Computed values

PBE0@PBE gives rock salt NaCl (same cell size and shape as AgCl) a calculated minimum direct band gap of 7.402 eV. As measured, unstrained NaCl (NaCl structure, Fm-3m) has a band gap of 8.6 eV. LDA gives Bi<sub>4</sub>S<sub>3</sub>Te<sub>3</sub> in Cm, monoclinic ((100) plane strained biaxially by +2.4%) a hole conductivity effective mass (directional harmonic mean) of 0.495 m_e. MACE-MPA-0 (machine-learned potential) predicts that Ti3Si3N8 in P-6 has a lowest Γ-point phonon frequency excluding acoustic modes (imaginary reported as negative) of -158.9 cm⁻¹. B3LYP predicts that In<sub>2</sub>GaAlO<sub>6</sub> (indium gallium aluminum oxide) in Cm, monoclinic has a calculated minimum direct band gap of 3.526 eV. PBE predicts that CoPtPd intermetallic in P3m1, trigonal has a mean density of states in a window of roughly ±0.2 eV centred on E<sub>F</sub> of 1.034 states/eV per atom, a mean Fermi speed of 3.880 10⁵ m/s, a degree of spin polarisation around E<sub>F</sub> of -64.20 % and a maximum local spin moment of 1.982 μB. PBE predicts that α-Ta<sub>5</sub>Si<sub>3</sub> ((110) plane strained biaxially by +0.5%) has a mean density of states in a window of roughly ±0.4 eV centred on E<sub>F</sub> of 0.368 states/eV per atom. PBE+D3(BJ) predicts that ZrSSe in C2/m, monoclinic (remark: without LO-TO splitting) has a top zone-centre optical mode of 311 cm⁻¹. SCAN predicts that Hf<sub>3</sub>CN<sub>2</sub> in C2/m, monoclinic has a mean density of states in a window of roughly ±0.4 eV centred on E<sub>F</sub> of 0.237 states/eV per atom. r2SCAN gives Ge2STe in Cm (at 4 GPa) a lattice parameter a of 7.160 Å, a b of 3.946 Å, a c-axis length of 12.94 Å, a ρ of 5.668 g/cc, an avg. NN distance r<sub>NN</sub> of 2.571 Å and a distance from sulfur to the closest atom in its first coordination shell of 2.432 Å. PBE+D3(BJ) predicts that MoAsI in Pnma, orthorhombic has a lattice parameter a of 6.321 Å, a b of 3.414 Å, a c-axis length of 12.32 Å, a ρ of 7.437 g/cc, an avg. NN distance r<sub>NN</sub> of 2.620 Å and a distance from arsenic to the closest atom in its first coordination shell of 2.580 Å. PBE predicts that HfFe4As2 in P42/mnm has a maximum local spin moment of 1.750 μB. AM05 gives TiNbCo6 in P-6m2 a mean density of states in a window of roughly ±0.2 eV centred on E<sub>F</sub> of 1.265 states/eV per atom and a maximum local spin moment of 0.001 μB. PBE predicts that PbZnS<sub>2</sub> (lead zinc sulfide) in I4/mcm, tetragonal has an atomic volume of 21.5 Å3/atom. PBE gives InGaSb2 in P3m1 a heat of formation of -0.11 eV/atom. PBEsol predicts that triclinic ScInTiSiO7 in P1 has a ρ of 4.182 g/cc, an avg. NN distance r<sub>NN</sub> of 1.784 Å, a lattice parameter a of 4.972 Å, a b of 5.446 Å, a c-axis length of 5.451 Å and a ⟨d<sub>NN</sub>⟩ (Ti site, 4-fold coordination) of 1.825 Å. GFN1-xTB (tight binding) gives willemite-II Si<sub>3</sub>N<sub>4</sub> an atomic volume of 10.4 Å3/atom. Experiment gives Si3N4 (P63/m) a volume of 10.39 Å³/atom (150 K, diffraction). r2SCAN predicts that CuPH<sub>4</sub> in Cmmm, orthorhombic (at a pressure of 4 GPa) has an electronic density of states at the Fermi level N(E<sub>F</sub>) of 0.133 states/eV per atom. LDA predicts that SC16 GaAs in Pa-3, cubic ((111) plane strained biaxially by +1.5%) has a calculated electronic band gap of 0.00 eV. In experiments on unstrained GaAs (zincblende, F-43m), the band gap is 1.42 eV (300 K, spectroscopic ellipsometry). PBEsol0 predicts that YScTa2O8 in P2 has a calculated minimum direct band gap of 6.524 eV. PBE+D2 gives Mo4Se3Te5 in Pm (-3% biaxial strain in the (001) plane, other dimensions held) a calculated minimum direct band gap of 0.689 eV. PBE gives Ti<sub>2</sub>NbMoC<sub>4</sub> (titanium niobium molybdenum carbide) in R3m, rhombohedral a calculated electronic band gap of 0.00 eV. LDA predicts that GePbC<sub>2</sub> in P-6m2, hexagonal has a heat of formation of 1.65 eV/atom. GFN1-xTB (tight binding) gives Al<sub>7</sub>P<sub>3</sub>As<sub>2</sub>Sb<sub>2</sub> in R3m, rhombohedral (-4.5% (0001) biaxial strain, out-of-plane dimension fixed) an energy difference ΔE with respect to the unstrained lattice of 52.51 meV atom⁻¹ and a mean in-plane normal stress in the tension-positive convention of -9.340 GPa. r2SCAN predicts that C15 ScAl<sub>2</sub> ((001) plane strained biaxially by +1.5%) has a mean density of states in a window of roughly ±0.2 eV centred on E<sub>F</sub> of 0.570 states/eV per atom, an energy difference ΔE with respect to the unstrained lattice of 5.715 meV atom⁻¹ and a mean in-plane normal stress in the tension-positive convention of 3.266 GPa. PBE gives a 2D sheet of ZrSnTe<sub>4</sub> (zirconium tin telluride) (uniaxial strain ε<sub>xx</sub> = +2.4%, x ∥ shortest lattice vector) an E<sub>vac</sub> − E<sub>F</sub> of 5.18 eV. LDA predicts that AgIn intermetallic in C2/m, monoclinic ((001) plane strained biaxially by +1.5%) (remark: without LO-TO splitting) has a top zone-centre optical mode of 169 cm⁻¹. PET-OMat-S (machine-learned potential) predicts that SnWO<sub>5</sub> (tin tungsten oxide) in Pmn2<sub>1</sub>, orthorhombic ((010) plane strained biaxially by -4.5%) (remark: doubtful) has an energy difference ΔE with respect to the unstrained lattice of 76.51 meV atom⁻¹ and a mean in-plane normal stress in the tension-positive convention of -19.89 GPa. r2SCAN predicts that rock salt HfC ((001) plane strained biaxially by +2%) has a mean density of states in a window of roughly ±0.2 eV centred on E<sub>F</sub> of 0.120 states/eV per atom, an energy difference ΔE with respect to the unstrained lattice of 16.71 meV atom⁻¹ and a mean in-plane normal stress in the tension-positive convention of 10.56 GPa. PBE+U gives monoclinic RbK2MnO3 in #12 a maximum local spin moment of 3.750 μB. PBEsol gives CuSnF<sub>6</sub> (copper tin fluoride) in R-3, rhombohedral a lattice parameter a of 5.174 Å, a c-axis length of 13.88 Å, a ρ of 4.588 g/cc and an avg. NN distance r<sub>NN</sub> of 1.986 Å. Measurements on CuSnF6 (R-3) find a = 5.13, c = 13.82 Å (diffraction). PBEsol predicts that Mg<sub>2</sub>Zn<sub>3</sub>Se<sub>2</sub>Te<sub>3</sub> in R3m, rhombohedral has an atomic volume of 28.1 Å3/atom. CHGNet 0.3.0 (machine-learned potential) gives CdZnTe<sub>2</sub> (cadmium zinc telluride) in P3m1, trigonal (+1.5% (0001) biaxial strain, out-of-plane dimension fixed) a lowest Γ-point phonon frequency excluding acoustic modes (imaginary reported as negative) of 14.91 cm⁻¹.